DFT results

ordered SnZrSe3.5Te0.5 (space group No. 6); rev-vdW-DF2; D(E) averaged from about 0.4 eV below to about 0.4 eV above E_F: 0.335 states/eV per atom
LiSmSe2 (space group R-3m); mBEEF; calculated electronic band gap: 0.00 eV
V3SnO8 (space group No. 3); r2SCAN; shortest center-to-vertex distance in the V coordination polyhedron: 1.825 Å; maximum distance from V to its first-shell neighbors: 2.091 Å
CrHfF6 (space group I4/mmm), at 6 GPa; HSE06 (remark: doubtful); calculated electronic band gap: 3.05 eV
B2 MgO, at 12 GPa; MACE-MPA-0 (machine-learned potential); atomic volume: 8.5 Å3/atom [measured: MgO (Fm-3m) at ambient pressure: volume 9.34 Å³/atom (diffraction)]
Zr4AuAsO2 (space group P-6m2); MACE-MPA-0 (machine-learned potential); minimum optical phonon frequency ω_min at the Γ point (imaginary modes negative): 65.53 cm-1
Au3Ni5 (space group No. 119); LDA; D(E) averaged from about 0.2 eV below to about 0.2 eV above E_F: 1.582 states/eV per atom; spin polarisation near the Fermi level: -67.65 %; largest local magnetic moment (spin contribution): 0.469 μ_B
GeS2 (space group No. 227); GW (G0W0 from HSE06); calculated E_g^dir: 1.792 eV